TaMoC₂ [P6̄m2] / PBE / lattice parameter a 2.978 Å / lattice parameter c 5.714 Å
SrCaPt₂Cd [Imm2] / PBEsol / lattice parameter a 4.469 Å / unit cell dimension b 5.836 Å / lattice parameter c 8.836 Å / volumetric mass density 9.085 g/cm³ / mean nearest-neighbour distance 2.847 Å / shortest interatomic distance 2.665 Å
Fe₆PtPd [P4/mmm], substitutional nickel on the iron site (site 2 of 2), substituted fraction x = 1/24 / PBEsol / lattice parameter a 5.193 Å / lattice parameter c 3.666 Å / mean dopant–neighbour distance over the 12 closest atoms 2.564 Å / change in average atomic volume -0.199 %
ordered ZnSe₀.₄Te₀.₆ [F222], substitutional iodine on the tellurium site (site 1 of 2), substituted fraction x = 1/9 / PBE / lattice parameter a 6.051 Å / unit cell dimension b 6.047 Å / lattice parameter c 30.21 Å / mean dopant–neighbour distance over the 4 closest atoms 2.881 Å / change in average atomic volume 2.078 %
alpha-PtO₂ [P3̄m1] / PBE+D3(BJ) / lattice parameter a 3.141 Å / lattice parameter c 4.153 Å / volumetric mass density 10.62 g/cm³ / mean nearest-neighbour distance 2.041 Å / average spacing between adjacent layers 4.153 Å [lab value: a = 3.1, c = 4.16 Å (powder), density = 10.2 g/cm³]
TaNb₂C₃ [P2/m] / r2SCAN / lattice parameter a 5.487 Å / unit cell dimension b 3.162 Å / lattice parameter c 7.750 Å
theta-Al₂Cu, substitutional platinum on the copper site, substituted fraction x = 1/8 / PBEsol / lattice parameter a 6.022 Å / lattice parameter c 4.859 Å / mean dopant–neighbour distance over the 10 closest atoms 2.573 Å / change in average atomic volume 1.441 %
ordered HfTa₀.₅Nb₀.₅N₂ [P6̄m2] / r2SCAN / lattice parameter a 3.032 Å / lattice parameter c 11.10 Å
B2 ScAl [Pm3̄m] / PBEsol / lattice parameter a 3.344 Å / volumetric mass density 3.193 g/cm³ / mean nearest-neighbour distance 2.896 Å / average nearest-neighbor distance around Al (CN = 8) 2.896 Å [lab value: a = 3.45 Å (CsCl type, 298 K)]
ZrSnSe₄ [P3̄m1], substitutional gallium on the tin site, substituted fraction x = 1/4 / r2SCAN+D3(BJ) / lattice parameter a 3.777 Å / lattice parameter c 12.27 Å / mean dopant–neighbour distance over the 6 closest atoms 2.625 Å / change in average atomic volume -2.482 %
TaWGeSi₃ [Amm2] / PBEsol / lattice parameter a 4.610 Å / unit cell dimension b 4.614 Å / lattice parameter c 8.056 Å / volumetric mass density 10.11 g/cm³ / mean nearest-neighbour distance 2.656 Å / shortest interatomic distance 2.648 Å
Au₅Sb [R32], substitutional phosphorus on the antimony site, substituted fraction x = 1/4 / PBEsol / lattice parameter a 5.146 Å / lattice parameter c 14.04 Å / mean dopant–neighbour distance over the 12 closest atoms 2.936 Å / change in average atomic volume -1.326 %
SnGeSi14 [P-42m] / PBEsol / lattice parameter a 5.520 Å / lattice parameter c 11.04 Å
K₂MoO₄ [P1̄] / r2SCAN / lattice parameter a 6.051 Å / unit cell dimension b 6.878 Å / lattice parameter c 7.516 Å
Hf₂Au [I4/mmm], substitutional vanadium on the hafnium site, -0.75% (001) epitaxial strain, dopant fraction 1/18 / PBEsol / lattice parameter a 3.185 Å / lattice parameter c 11.55 Å / mean dopant–neighbour distance over the 12 closest atoms 3.007 Å / change in average atomic volume -1.035 %
ordered GaP₀.₅As₀.₅ [Pm], substitutional sulfur on the arsenic site (site 1 of 3), substituted fraction x = 1/6 / r2SCAN / lattice parameter a 6.837 Å / unit cell dimension b 3.929 Å / lattice parameter c 9.606 Å / mean dopant–neighbour distance over the 4 closest atoms 2.467 Å / change in average atomic volume 0.267 %
β-Ga2O3 [C2/m], N substituting for O (site 3 of 3), 5.56% N / PBEsol / lattice parameter a 12.31 Å / unit cell dimension b 3.055 Å / lattice parameter c 5.823 Å / mean dopant–neighbour distance over the 3 closest atoms 1.932 Å / change in average atomic volume 0.742 %
ordered SnS₁.₅Se₀.₅ [P3m1], substitutional iodine on the sulfur site (site 2 of 6), 5.56% I-doped / r2SCAN+D3(BJ) / lattice parameter a 3.724 Å / lattice parameter c 24.43 Å / mean dopant–neighbour distance over the 3 closest atoms 3.035 Å / change in average atomic volume 2.897 %
LaAuAl₃ [I4mm] / PBE / lattice parameter a 4.388 Å / lattice parameter c 10.94 Å / volumetric mass density 6.574 g/cm³ / mean nearest-neighbour distance 2.689 Å / shortest interatomic distance 2.519 Å [lab value: a = 4.366 Å (295 K)]
TiW₃Al₂C₂ [P3m1] / PBEsol / lattice parameter a 2.991 Å / lattice parameter c 13.53 Å / volumetric mass density 10.74 g/cm³ / mean nearest-neighbour distance 2.265 Å / shortest interatomic distance 2.075 Å
TiC [P6₃/mmc], substitutional boron on the carbon site, substituted fraction x = 1/16 / PBE / lattice parameter a 3.628 Å / lattice parameter c 4.294 Å / mean dopant–neighbour distance over the 5 closest atoms 2.164 Å / change in average atomic volume 0.941 %
ScPb₂NbO₆ [Amm2], substitutional nitrogen on the oxygen site (next to 2 Sc), 8.33% N-doped / PBEsol / lattice parameter a 8.044 Å / unit cell dimension b 5.821 Å / lattice parameter c 5.905 Å / mean dopant–neighbour distance over the 2 closest atoms 2.208 Å / change in average atomic volume 0.734 %
2H-MoS2 [P63/mmc], Cl substituting for S, 1 in 16 / PBE+D3(BJ) / lattice parameter a 3.147 Å / lattice parameter c 12.08 Å / mean dopant–neighbour distance over the 3 closest atoms 2.507 Å / change in average atomic volume 0.069 %
Al2SeS, sheet / PBEsol / lattice parameter a 3.632 Å / thickness excluding van der Waals radii 4.842 Å
Zn2SSe [P63mc], P substituting for S, 1 in 8 / PBE / lattice parameter a 3.944 Å / lattice parameter c 13.01 Å / mean dopant–neighbour distance over the 4 closest atoms 2.329 Å / change in average atomic volume -0.012 %
NiCuAl2 [P4/mmm] / PBE / lattice parameter a 2.928 Å / lattice parameter c 5.919 Å / volumetric mass density 5.768 g/cm³ / mean nearest-neighbour distance 2.526 Å / shortest interatomic distance 2.506 Å
ZrWS₂Se₂ [P3m1], substitutional chlorine on the sulfur site (next to 3 Zr), 12.5% Cl-doped / PBE+D3(BJ) / lattice parameter a 3.382 Å / lattice parameter c 12.44 Å / mean dopant–neighbour distance over the 3 closest atoms 2.612 Å / change in average atomic volume 0.031 %
HfSn₃O₈ [C222], substitutional vanadium on the tin site (site 2 of 2), substituted fraction x = 1/12 / r2SCAN / lattice parameter a 5.608 Å / unit cell dimension b 10.34 Å / lattice parameter c 5.619 Å / mean dopant–neighbour distance over the 6 closest atoms 1.965 Å / change in average atomic volume -1.272 %
CdZn3Se4 [P-43m], In substituting for Cd, 1 in 4 / PBEsol / lattice parameter a 5.775 Å / mean dopant–neighbour distance over the 4 closest atoms 2.633 Å / change in average atomic volume 1.566 %
Ta2W2Se7Te [P3m1] / PBE+D3(BJ) / lattice parameter a 3.379 Å / lattice parameter c 25.60 Å
HfZrTi2N4 [I-4m2], Mo substituting for Ti (site 1 of 2), 1 in 8 / PBEsol / lattice parameter a 4.395 Å / lattice parameter c 8.753 Å / mean dopant–neighbour distance over the 6 closest atoms 2.229 Å / change in average atomic volume 0.136 %
ordered Sn₀.₂₅Ge₀.₂₅Si₀.₅O₂ [Pm], substitutional antimony on the tin site, substituted fraction x = 1/4 / PBEsol / lattice parameter a 4.374 Å / unit cell dimension b 2.876 Å / lattice parameter c 8.936 Å / mean dopant–neighbour distance over the 6 closest atoms 2.040 Å / change in average atomic volume 0.943 %